Compound	Space group	System	Theory	Result
tetragonal HoPtCuSi₂	P4/nmm, tetragonal	-	PBEsol	average volume per atom 16 Å³/atom
Si: silicon with 1 P added and 3 Si removed, in charge state −1, structure b8df71	-	-	PBEsol	total energy change from the initial state 0.63 eV
tetragonal ordered Cd₀.₇₅Zn₀.₂₅S(110) surface	I-42m, tetragonal	-	HSE06, with the vacuum from r²SCAN+rVV10	E_vac − E_VBM (HSE06) 6.68 eV; depth of the HSE06 conduction band edge below the vacuum level at the most stable surface 4.26 eV
KMgH2F	P4/mmm	(100) surface	r²SCAN+rVV10	γ_surf 0.6 J/m^2
perovskite KMgF₃	-	-	LDA	formation enthalpy -3.5 eV/atom
CsCu4TeSe2	P4/nmm	-	r2SCAN	average volume per atom 21 Å³/atom
orthorhombic Os₃IrB₄	Pmm2, orthorhombic	-	r2SCAN	calculated density 16.09 g cm⁻³; cohesive energy per atom 7.27 eV/atom; density of states at the Fermi energy 0.256 per eV per atom
monoclinic LuInI₄(100) surface	C2/m, monoclinic	-	band alignment in G0W0 (on r²SCAN's bands)	IP (G0W0, most stable surface) 6.46 eV; G0W0 electron affinity 3.54 eV
hexagonal AgAuBe₆₈	P-6, hexagonal	-	r2SCAN	calculated density 2.63 g cm⁻³; formation energy with respect to competing phases 26 meV per atom; cohesive energy per atom 3.76 eV/atom; density of states at the Fermi energy 0.08 per eV per atom
Ac2SbTe	P4/mmm	-	r2SCAN	formation enthalpy -1.7 eV/atom
Au film grown at 305 K and 0.1 ML/s on the Pd(100) substrate strained by −2%	-	-	PBE barriers and bonds in kinetic Monte Carlo	log10 of the island density in cm⁻² 12.70; uncovered seed fraction at 1 ML 4.60 %
triclinic NaSbClF₅	P1, triclinic	-	HSE06	calculated E_g^dir 5.51 eV
orthorhombic LaGd₂Al₄	Immm, orthorhombic	-	the Hubbard-I limit (on PBEsol, with multiplets scaled to measurement)	f-ion valence in the Hubbard-I approximation 3; energy to transfer an electron from the valence band to the f shell (Hubbard-I) 4.4 eV
hexagonal CaCuSi	P6₃/mmc, hexagonal	-	r2SCAN	average volume per atom 20 Å³/atom
ThTeSe4	Cmc21	-	optB86b-vdW	formation enthalpy -0.8 eV/atom
cubic AcAlO₃	Pm-3m, cubic	-	r2SCAN	average volume per atom 12 Å³/atom